First-principles data

Within LDA, Ge2 Sc2 Te5 (P-3m1) (under uniaxial strain of +3% in the [1-100] direction, other dimensions fixed) is found to have a calculated smallest direct gap of 0.662 eV.
Within PBEsol, TiGe (P63/mmc) is found to have a volume of 17.7 Å³ per atom.
CaSc2ZrO6 (I-42m) was studied in PBEsol, where its calculated band gap equals 2.67 eV.
Ba2 O6 Ta1 Y1 (Fm-3m) was studied in PBEsol, where its volume equals 14.9 Å³ per atom.
Within PBEsol, Al1 N2 Y1 (P4/mmm) (fixed YScN₂ cell) (remark: without LO-TO splitting) is found to have a highest zone-center phonon of 540 cm⁻¹.
Within PBE, Al1 N3 Sc2 (I4/mmm) (biaxial ε∥ = -1.2%, (110) plane) is found to have a calculated smallest direct gap of 0.379 eV.
Bi2 Cl1 La1 O4 (P4/mmm) was studied in r²SCAN (remark: without LO-TO splitting), where its highest zone-center phonon equals 517 cm⁻¹.
MnO2 (Fd-3m) (spins ferromagnetic) was studied in mBJ, where its largest spin moment on one atom equals 2.695 μB. Experiment gives MnO2 (P42/mnm) an ordered moment of 2.34 μB (for Mn).
Within PBE, O8 P2 Zn3 (C2/c) (under uniaxial strain of +2.4% in the [010] direction, other dimensions fixed) (remark: doubtful) is found to have a hole mass (harmonic mean over directions) of 3.467 m_e.
Within PBE, Y2Se2HI (Pmm2) (remark: doubtful: the gap is so narrow that the bands may be inverted) is found to have an electron effective mass of 0.34 electron masses.
Mo2RhNiAl4 (R-3m) (at 4 GPa) was studied in revPBE, where its density of states within about 0.2 eV of the Fermi level equals 1.099 states/eV per atom.
Li2 O8 Pd3 Se1 (R-3m) was studied in SevenNet-l3i5 (machine-learned potential), where its formation energy equals -0.76 eV per atom.